First-principles data

When MnNi2Al5 in I4/mmm is calculated with r2SCAN + spin-orbit coupling, the magnetocrystalline anisotropy energy per unit volume is -0.011 MJ/m³ and the MCA energy is -0.0071 meV per magnetic atom.
When La substituting for Ba in Ba7ZrB6O18 in R-3 (Wyck. 3a, frac. coords. 0 0 0, most defect-favoring growth limit) is calculated with r2SCAN with HSE06 band edges (remark: further charges may be stable), the defect formation energy at mid-gap is -0.77 eV.
We ran r2SCAN+rVV10 shifted to the HSE06 gap on C15H9BrCl2O in P-1 and found that its calculated absorption onset energy minus bandgap is 0.16 eV.
When InRu5V4 in P4/mmm is calculated with r2SCAN + spin-orbit coupling, the magnetocrystalline anisotropy energy per unit volume is 0.46 MJ/m³ and the MCA energy is 0.10 meV per magnetic atom.
When Mn substituting for Ge in AlTlGeS3 in P21/m (under the most favorable growth conditions for the defect) is calculated with r2SCAN with HSE06 band edges (remark: further charges may be stable), the defect formation energy at mid-gap is 0.62 eV.
When InAs0.5Sb0.5/AlSb on InAs0.6875Sb0.3125(001) is calculated with HSE06 + spin-orbit coupling (remark: a layer has next to no gap), the calculated band gap of InAs0.5Sb0.5 is 0.040 eV.
When In2AuLi8 in R-3m is calculated with r2SCAN meta-GGA, the EFG tensor eigenvalue Vzz for Au is 11.0 ×10²¹ V/m², the Au quadrupolar asymmetry parameter ηQ is 0.00, the magnitude of the Au quadrupole coupling constant is 145 MHz and the highest pure quadrupole resonance frequency of gold is 72.7 MHz.
We ran r2SCAN+U on Ni2P5O16 in P2/c and found that its Pugh ratio (K/G) is 1.36.
When MnGeOSe in P4/nmm is calculated with r2SCAN + spin-orbit coupling, the magnetocrystalline anisotropy energy per unit volume is 0.16 MJ/m³ and the MCA energy is 0.084 meV per magnetic atom.
When Ba3Sb2O in Pbam is calculated with r2SCAN + spin-orbit coupling (remark: The undoped crystal's own electrons and holes change the coefficient by 10 μV/K or more up to 10¹⁸ per cm³ at 600 K and up to 10¹⁹ at 900 K, and the second set's often at heavier doping and lower temperature too. Those values, of which some even have their sign reversed, hang on the gap, and on giving electrons and holes the same relaxation time. r2SCAN usually makes a gap too narrow. HSE06 gives these bands a gap of 0.90 eV), the 900 K thermoelectric power (TEP) without doping is -84 μV K⁻¹.
We ran r2SCAN+rVV10 on ordered Mg0.5Hg0.5Br2 in R-3m and found that its magnitude of the Hg quadrupole coupling constant is 16.6 MHz and its highest pure quadrupole resonance frequency of mercury is 8.28 MHz.
We ran G₀W₀@PBE on Rh2S3 in Pbcn (on the r2SCAN structure) and found that its calculated band gap Eg is 0.64 eV. Experimentally, Rh2S3 (Pbcn) has a band gap of 0.8 eV (300 K, thermal activation).
When Br substituting for Te in RhGeTe3 in R-3 is calculated with DD-RSH-CAM (remark: further charges may be stable), the (1+/1-) thermodynamic transition level above the valence band edge is 0.30 eV and the (1+/1-) thermodynamic transition level below the conduction band edge is 0.22 eV.
We ran r2SCAN + spin-orbit coupling on AgPd6Rh in P4/mmm and found that its mL(Rh) with spins along the c direction is 0.115 μ_B and its orbital magnetic moment of rhodium with spins along the a axis is 0.113 μ_B.
We ran r2SCAN + spin-orbit coupling on Co2Y2Te in P63/mmc and found that its magnetocrystalline anisotropy energy per unit volume is -0.011 MJ/m³ and its MCA energy is -0.0040 meV per magnetic atom.
When K2Fe(SeO4)2·2H2O in P-1 is calculated with r2SCAN+U, the convex hull distance ΔE_hull is 20 meV per atom.
We ran r2SCAN+rVV10 with HSE06 band edges on Ge on Mo's site in 2H-MoS2 in P63/mmc and found that its (1-/2-) thermodynamic transition level above the valence band edge is 0.86 eV and its (1-/2-) thermodynamic transition level below the conduction band edge is 0.62 eV.
We ran r2SCAN meta-GGA on NiRhPt2 in I4/mmm and found that its EFG tensor eigenvalue Vzz for Pt is 1.00 ×10²¹ V/m² and its Pt quadrupolar asymmetry parameter ηQ is 0.00.
When amorphous BaO on InAs is calculated with r2SCAN meta-GGA (remark: a learned potential made the glass; this method failed its lab check), the dielectric film density is 5.281 g/cm³ and the electronic dielectric constant of the gate insulator is 3.736.
We ran r2SCAN with HSE06 band edges on F on As's site in BaMgAsF in P4/nmm (in the growth that favours it most) (remark: further charges may be stable) and found that its defect formation energy at the valence band maximum (q = +1) is 0.28 eV.
We ran HSE06, corrected for spin-orbit coupling on monoclinic perovskite bismuth manganite in C2/c and found that its calculated band gap Eg is 2.12 eV. In experiments on it, the band gap is 0.9 eV (monoclinic distorted perovskite, powder, soft X-ray emission and absorption).
We ran r2SCAN meta-GGA on In4PtY in Cmcm and found that its EFG tensor eigenvalue Vzz for Pt is 7.89 ×10²¹ V/m² and its Pt quadrupolar asymmetry parameter ηQ is 0.10.
We ran r2SCAN meta-GGA on Ca on La's site next to N on O's site in rhombohedral LaAlO3 in R-3c (remark: the host may rearrange around Ca_La–N_O(0)) and found that its metastable acceptor ionization energy (0/1-) is 0.87 eV.
When NbVFe2 in P4/mmm is calculated with r2SCAN + spin-orbit coupling, the mL(Nb) with spins along the c direction is -0.013 μ_B and the mL(Fe) with spins along the c direction is 0.051 μ_B.